Cs3CoCl5 (I4/mcm): calculated and measured properties

Lattice constant c
- calculated, HSE06 hybrid DFT: 14.73 Å
- calculated, r2SCAN meta-GGA: 14.53 Å
- lab: 14.486 Å (10 K, diffraction)
- lab: 14.45 Å (diffraction)

Volume
- calculated, DFT (PBE): 36.42 Å³/atom
- calculated, r²SCAN+U+rVV10: 33.13 Å³/atom
- calculated, r²SCAN+U: 34.73 Å³/atom
- calculated, r²SCAN+rVV10: 32.97 Å³/atom
- lab: 33.17 Å³/atom (10 K, diffraction)

Lattice constant a
- calculated, HSE06 hybrid DFT: 9.383 Å
- calculated, r2SCAN meta-GGA: 9.252 Å
- lab: 9.079 Å (10 K, diffraction)
- lab: 9.063 Å (diffraction)
- lab: 9.22 Å (tetragonal)
- lab: 9.219 Å (tetragonal)